Computed values

crystal	symmetry	case	measured	functional	result
antifluorite lithium sulfide	Fm-3m, cubic	-	volume = 15.62 Å³/atom (diffraction)	B3LYP	volume 15.6 Å³ per atom
rock-salt calcium telluride	Fm-3m, cubic	-	volume = 31.93 Å³/atom (diffraction)	r2SCAN+rVV10	volume 32.0 Å³ per atom
lead sesquioxide	P21/c, monoclinic	geometry: r2SCAN	-	r2SCAN0	theoretical least direct gap 3.06 eV
YCl3	C2/m	-	cohesive energy = 4.64 eV per atom (heats of formation)	DFT (r2SCAN)	cohesive energy 4.63 eV per atom